Computed values

r2SCANh gives cubic BaTiO₃ in Pm-3m, No. 221 a computed smallest valence-to-conduction band separation at the same k-point of 3.08 eV. In the lab, it shows a band gap of 3.41 eV (thermal gap from high-temperature equilibrium conductivity (above 600 C), conductivity minimum vs PO2).
SCAN predicts that Tl₆SeI₄ in P4/mnc, No. 128 has a volume of 38.3 Å³/atom. As measured, it has a volume of 37.04 Å³/atom (diffraction).
HSEsol predicts that α-CsPbCl₃ has an enthalpy of formation of -1.61 eV per atom.
PBEsol predicts that SbTeI in C2/m, No. 12 has a lattice parameter a of 13.766 Å, a unit-cell edge length b of 4.207 Å, a c-axis length of 9.162 Å and an interaxial angle β of 128.91 °. Experimentally, SbTeI (C2/m) has a = 13.698, b = 4.229, c = 9.191 Å (monoclinic, single crystal, single-crystal XRD, on the paper's own axes).
MS2 predicts that PbTaSe₂ in P-6m2, No. 187 has a volume of 23.9 Å³/atom. In experiments on PbTaSe2 (P-6m2), the volume is 23.96 Å³/atom (diffraction).
B3LYP gives EuWO₄ in I4₁/a, No. 88 a lattice parameter a of 5.495 Å and a c-axis length of 12.127 Å. Experiment gives it a = 5.411, c = 11.936 Å (scheelite type).
r2SCAN0 predicts that CsCl-type YIr (remark: in its own antiferromagnetic order) has a net magnetization of 0.00 μ_B/atom.
SCAN predicts that gray As has a volume of 21.9 Å³/atom. As measured, it has a volume of 21.33 Å³/atom (78 K, diffraction).
PBE gives Tm₂CdS₄ in Fd-3m, No. 227 a volume of 25.0 Å³/atom.
rVV10 predicts that ZrSiS in P4/nmm has a lattice parameter a of 3.579 Å and a c-axis length of 8.212 Å. In the lab, it shows a = 3.544, c = 8.055 Å (tetragonal layered, powder XRD).
BEEF-vdW predicts that cubic GaP has a bulk modulus B of 74 GPa. In the lab, it shows a bulk modulus of 87.4 GPa (zincblende, EXAFS).
r2SCAN gives Mn4Nb2O9 in P-3c1 (remark: in its own antiferromagnetic order) a net magnetization of 0.00 μ_B/atom.
r2SCAN predicts that Ni₂Mo₃O₈ in P6₃mc, No. 186 has a volume of 10.8 Å³/atom.
r2SCAN-L gives K2AgVS4 in Fddd a lattice parameter a of 5.823 Å, a unit-cell edge length b of 12.946 Å and a c-axis length of 22.077 Å. When it is measured, a = 5.807, b = 12.939, c = 22.296 Å (diffraction, on the paper's own axes).
HSEsol gives Cs₃Sb₂Br₉ in P-3m1, No. 164 an enthalpy of formation of -1.28 eV per atom.
PBE predicts that HfAu3 in Pmmn has an enthalpy of formation of -0.49 eV per atom.
r2SCANh gives Nb₅Ge₃ in I4/mcm, No. 140 a lattice parameter a of 10.171 Å and a c-axis length of 5.120 Å. When Nb5Ge3 (I4/mcm) is measured, a = 10.14, c = 5.15 Å (W5Si3 type, phase composition given as NbGe0.54).
AM05 predicts that LaAu in Pnma, No. 62 has a volume of 26.6 Å³/atom.
PBE0 gives alpha-NbO₂ a lattice parameter a of 13.716 Å and a c-axis length of 5.938 Å. As measured, it has a = 13.71, c = 5.985 Å (tetragonal, superstructure cell of rutile type).
r2SCAN predicts that cubic CsSnCl3 in Pm-3m has an enthalpy of formation of -1.64 eV per atom.
r2SCAN predicts that LaCu₂ in P6/mmm, No. 191 has an enthalpy of formation of -0.20 eV per atom.
PBEsol gives Be3Al2Si6O18 in P6/mcc a volume of 11.8 Å³/atom. As measured, it has a volume of 11.64 Å³/atom (diffraction).
SCAN predicts that Na₃MoO₄Cl in P4/nmm, No. 129 has an enthalpy of formation of -2.23 eV per atom.
vdW-DF2 gives Ta₂AlC MAX phase a bulk modulus B of 176 GPa. Experiment gives Ta2AlC (P63/mmc) a bulk modulus of 251 GPa (by compression in a diamond-anvil cell).